Calculated properties

LDA+SOC run on hexagonal B2NSb in P-6m2 finished: formation energy = 1.55 eV per atom
DFT-LDA run on monoclinic InO3Sc in Cm finished: hole eff. mass (directional harmonic avg.) = 3.037 m0
mBJ run on monoclinic AlBP2 in Pm, +1% strain applied along the [001] axis finished: computed bandgap energy = 1.35 eV
SevenNet-0 (machine-learned potential) run on orthorhombic N4Nb3Ta in Pmm2 finished: mean atomic volume = 11.1 Å3/atom
DFT-LDA run on CoSbO4 in I-4m2 (remark: doubtful) finished: magnetic moment = 0.11 μB per atom
DFT (PBE) run on PtS3Se3Sn2, 2D slab finished: unit-cell parameter a = 3.738 Å, b-axis lattice constant = 19.32 Å, mean NN distance = 2.540 Å, thickness d from the bottommost to the topmost atom = 3.232 Å
PET-OMat-S (machine-learned potential) run on cubic manganese gallium nitride (Mn3GaN) in Pm-3m, +0.8% equibiaxial strain in (001) finished: mean atomic volume = 10.9 Å3/atom; vs expt.: unstrained Mn3GaN (Pm-3m): volume 11.85 Å³/atom (diffraction)
optB88-vdW run on trigonal Mo4S7Se in P3m1, at a pressure of 3 GPa finished: hole eff. mass (directional harmonic avg.) = 0.791 m0
DFT (PBEsol) run on cubic FeMnO6Sr2 in Fm-3m, at a pressure of 7.5 GPa finished: magnetic moment = 0.67 μB per atom
PBE+D3(BJ) run on monoclinic Ag2GeO6Rb2Si in C2 finished: conduction-band effective mass = 0.41 m0
rSCAN run on NbO2F in P4/mmm finished: computed bandgap energy = 1.36 eV; vs expt.: NbO2F (alloy, Pm-3m): band gap 3.2 eV
DFT (PBE) run on tetragonal AlAs2Ga2Sb in I-4m2, -0.5% equibiaxial strain in (001) finished: lowest zone-center optical phonon frequency (negative if imaginary) = 57.52 cm^-1
DFT (PBE) run on CoSO4 in Cmcm (remark: doubtful) finished: lowest zone-center optical phonon frequency (negative if imaginary) = 95.91 cm^-1
DFT (r2SCAN) run on rhombohedral AlBi2O6Sc in R3 finished: computed min. direct gap = 3.878 eV
DFT (PBE) run on tetragonal HfO8Zr3 in P-4m2 (remark: without LO-TO splitting) finished: maximum zone-center phonon frequency (no LO-TO splitting) = 635 cm^-1
DFT (PBE) run on In2PAs in P-4m2 finished: lowest zone-center optical phonon frequency (negative if imaginary) = 57.25 cm^-1
SevenNet-l3i5 (machine-learned potential) run on trigonal Cd3MgO6Zn2 in P3m1 finished: formation energy = -1.38 eV per atom
DFT (PBEsol) run on cubic barium tin oxide in Pm-3m finished: mean atomic volume = 14.0 Å3/atom; vs expt.: volume 13.87 Å³/atom (diffraction)
PW91 run on cubic sodium (Na) in Im-3m, at a pressure of 2 GPa finished: mean atomic volume = 30.7 Å3/atom; vs expt.: Na (Im-3m) at ambient pressure: volume 39.49 Å³/atom (293 K, diffraction)
DFT (PBE) run on WMo in Cmmm finished: mean atomic volume = 16.0 Å3/atom
PBE+U run on monoclinic GaLi4O8V3 in C2/m finished: unit-cell parameter a = 10.38 Å, b-axis lattice constant = 5.952 Å, length of lattice vector c = 5.176 Å, conventional unit cell angle β = 109.8 °
revPBE run on Zr3Si3N8 in R3 finished: hole eff. mass (directional harmonic avg.) = 1.990 m0
PET-OMAD-S (machine-learned potential) run on Sc4InYN6 in Cm finished: mean atomic volume = 11.9 Å3/atom
DFT (PBEsol) run on Mn2Cu2GeSb in Pmm2, -1% biaxial strain in the (100) plane finished: computed bandgap energy = 0.00 eV